{"compound": "Ba2Sc2Ag2S4TeSe", "space_group": "Amm2", "method": "SevenNet-0 (machine-learned potential)", "formation energy from the elements [eV atom⁻¹]": -1.4}
{"compound": "La4SnSe3", "space_group": "I4/mmm", "method": "LDA", "remark": "doubtful: it includes the strain energy of another functional's geometry", "formation energy from the elements [eV atom⁻¹]": -1.7}
{"compound": "MnTe", "space_group": "P6_3/mmc", "expt.": "formation enthalpy -109 kJ/mol, or -0.563 eV per atom (at 298 K, from electromotive forces at 300–450 K)", "method": "PBEsol", "remark": "not the ground state", "formation energy from the elements [eV atom⁻¹]": 0.0}
{"compound": "CaAg2SnSe4", "space_group": "I-4", "method": "r2SCAN", "formation energy from the elements [eV atom⁻¹]": -0.7}